Hg₃SSe₅Zn₃ [P3m1] by r2SCAN => volume 25.5 Å³/atom
Hf₄MoTi [Amm2] by PBEsol => volume 19.6 Å³/atom
C₁₀H₄F₂O₂S [Pnma] by r2SCAN+rVV10 => volume 10.9 Å³/atom; vs experimental value: volume 11.22 Å³/atom (120 K, diffraction)
Nb5Ag [Cmmm], -1.6% uniaxial strain along [001] by SevenNet-l3i5 (machine-learned potential) => volume 18.2 Å³/atom
Al₂Nb₅W [P4̄m2] by PET-OMat-S (machine-learned potential) => volume 17.3 Å³/atom
SSb [P6₃mc] by LDA => volume 27.2 Å³/atom
CCoIrMgRu [Pmmm] by HSE06 => volume 12.1 Å³/atom
C₄H₂₀B₄Cl₂N₂O₆ [P1̄], under 3 GPa pressure by rVV10 => volume 8.1 Å³/atom
Ag₈In₃Sn [R3m] by r2SCAN => volume 20.1 Å³/atom
Hg2Cd3Se4Te [Imm2], +1% biaxial strain in the (100) plane by r2SCAN => volume 30.7 Å³/atom
CaCu₃Si₂ [P6/mmm] by PBEsol => volume 14.8 Å³/atom
CoFe₂ [P3̄m1] by MACE-MPA-0 (machine-learned potential) => volume 11.7 Å³/atom